First-principles data

Within AM05, Th3N4 (space group R-3m) is found to have a lattice constant a of 3.854 Å and a lattice constant c of 26.963 Å. When it is measured, a = 3.871, c = 27.385 Å (Al4C3 type, 298 K, X-ray powder diffraction). Within r²SCAN, Fe2VSn (space group Fm-3m) is found to have a lattice constant a of 6.041 Å. In experiments on it, a = 5.959 Å (diffraction).